DFT results

Within DFT (LDA), V2CN (space group P4/mmm) (-1.6% biaxial strain in the (110) plane) is found to have an average volume per atom of 8.3 Å³ per atom.
Within DFT (LDA), cinnabar-type HgO is found to have an average volume per atom of 13.9 Å³ per atom. Experiment gives HgO (Imm2) a volume of 16.13 Å³/atom (diffraction).
Within PBE+D3(BJ), ordered RbGeBr1.5I1.5 (space group Cm) is found to have a direction-averaged hole mass m_h (harmonic mean) of 0.054 m_e.
ordered HgTe0.5S0.5 (space group Fmmm) was studied in DFT-PBEsol, where its average volume per atom equals 25.2 Å³ per atom.
Within DFT-PBE, Cu2NiIr (space group P4mm) is found to have an E_form of 0.07 eV/atom.
Cu3BiS3 (space group R-3) (+1.6% biaxial strain in the (0001) plane, other dimensions held) was studied in PET-OMAD-S+D3(BJ) (machine-learned potential), where its E_strained − E_unstrained equals 4.592 meV atom⁻¹ and its half-trace of the in-plane stress tensor (compression negative) equals 2.606 GPa.
Within DFT-PBE, ordered PtGe0.5Si0.5 (space group Pmc2_1) (+2.4% uniaxial strain along [001], other dimensions held) is found to have an electronic density of states near the Fermi level (within about 0.2 eV) of 0.237 states/eV per atom.
Within DFT-PBEsol, ZrMoSe2Te2 (space group Cm) is found to have an electronic density of states near the Fermi level (within about 0.2 eV) of 0.540 states/eV per atom.
ordered In0.25Ga0.25Al0.5N (space group P-42m) was studied in DFT-PBE, where its average volume per atom equals 12.2 Å³ per atom.
Within HSE06@PBE, 14H-SiC (+1.5% biaxial strain in the (10-10) plane) is found to have a calculated band gap E_g of 2.54 eV. Experiment gives unstrained SiC (4H, P63mc) a band gap of 3.26 eV (300 K).
Within mBJ, palmierite-type Sr3P2O8 (+1.6% biaxial strain in the (0001) plane, other dimensions held) is found to have a calculated E_g^dir of 7.537 eV.
Within DFT (LDA), Te (space group P4/mmm) is found to have a B_0 of 60 GPa. Experimentally, Te (P3221) has a bulk modulus of 19 GPa.
Within GLLB-SC, scheelite-type ReAgO4 (+3.6% biaxial strain in the (100) plane, other dimensions held) is found to have a calculated E_g^dir of 4.321 eV.
Within DFT (LDA), PtK2Br6 (space group Fm-3m) (at 2 GPa) is found to have an average volume per atom of 25.9 Å³ per atom.
Ga-I (at 4 GPa) was studied in PET-OMat-S (machine-learned potential), where its average volume per atom equals 18.9 Å³ per atom. In experiments on Ga (Cmce) at ambient pressure, the volume is 19.59 Å³/atom (diffraction).
Within HSE06@PBE, Zr2PbBaO6 (space group Pmm2) (+2% biaxial strain in the (001) plane) is found to have a calculated band gap E_g of 4.67 eV.